Simulation summary

| Formula | Space group | Case | expt. | Functional | Remark | Atomic volume [A^3/atom] |
|---|---|---|---|---|---|---|
| KCd4P3 | R-3m, rhombohedral | -3% biaxial strain parallel to (0001) | unstrained KCd4P3 (R-3m): volume 24.20 Å³/atom (200 K, diffraction) | PET-OMAD-S (machine-learned potential) | - | 22.9 |
| Ga5AlP3As3 | Cm | +2% uniaxial strain along [100] | - | GFN1-xTB (tight binding) | - | 23.0 |
| GaAlAs2 | P3m1, trigonal | P3m1 ordering, 17% unlike pairs | - | r²SCAN+D3(BJ) | - | 22.6 |
| BaCaZr2O6 | Cmcm, orthorhombic | - | - | r2SCAN meta-GGA | - | 14.0 |
| BiSbO4 | Cmmm, orthorhombic | +1.6% [001] uniaxial strain | unstrained BiSbO4 (C2/c): volume 12.86 Å³/atom (293 K, diffraction) | CHGNet 0.3.0 (machine-learned potential) | - | 14.8 |
| SnGeSSe3 | P3m1, trigonal | -1.6% biaxial strain parallel to (0001) | - | r²SCAN+D3(BJ) | - | 23.3 |
| Zn4Sn2SiGeO12 | R3 | at 2.5 GPa | - | SevenNet-0 (machine-learned potential) | - | 10.4 |
| CaCu2PbSe4 | I-4 | - | - | GGA-PBEsol | - | 26.2 |
| Ge2Ga2O5 | P-3m1 | at 1 GPa | - | DFT-LDA | - | 11.2 |
| Mg2CuZnO4 | P4mm, tetragonal | - | - | GGA-PBEsol | - | 9.4 |
| InAlO3 | R3c | - | - | GGA-PBE | - | 10.5 |
| RbGeBrI2 | Cm, monoclinic | - | - | PET-OMat-S (machine-learned potential) | - | 44.2 |
| theta-Ni2Si | P63/mmc, hexagonal | at 10 GPa | Ni2Si (P63/mmc) at ambient pressure: volume 10.22 Å³/atom (diffraction) | GGA-PBE | - | 10.5 |
| P2-NaCoO2 | P63/mmc | - | - | MACE-MPA-0 (machine-learned potential) | - | 10.1 |
| Li3CoB3O7 | P-1, triclinic | - | - | PBE+U | - | 9.8 |
| rock-salt LiCl | - | -1% biaxial strain parallel to (110) | unstrained LiCl (Fm-3m): volume 17.00 Å³/atom (diffraction) | PET-OMAD-S (machine-learned potential) | - | 16.0 |
| Cd7Ge | P4/mmm, tetragonal | - | - | MACE-MPA-0 (machine-learned potential) | - | 22.4 |
| Ba3ZrTi2O9 | Pmm2 | - | - | rigid-ion Morse (force field) | doubtful | 13.5 |
| Zr6AlSiC4 | P-6m2, hexagonal | - | - | GGA-PBEsol | - | 15.2 |
| Pt2ZnSn | F-43m, cubic | - | - | GGA-PBEsol | - | 16.3 |
| fluorite-type SiO2 | Fm-3m, cubic | - | SiO2 (P3121): volume 12.62 Å³/atom (diffraction) | rev-vdW-DF2 | - | 8.0 |
| Al3P2As | P3m1, trigonal | - | - | GGA-PBEsol | - | 21.3 |
| ZnSiN2 | P-6m2, hexagonal | at 12 GPa | - | PBE+D4 | - | 10.5 |
| Sn4Ge3Si5 | Cm, monoclinic | at 8 GPa | - | GGA-PBEsol | - | 23.9 |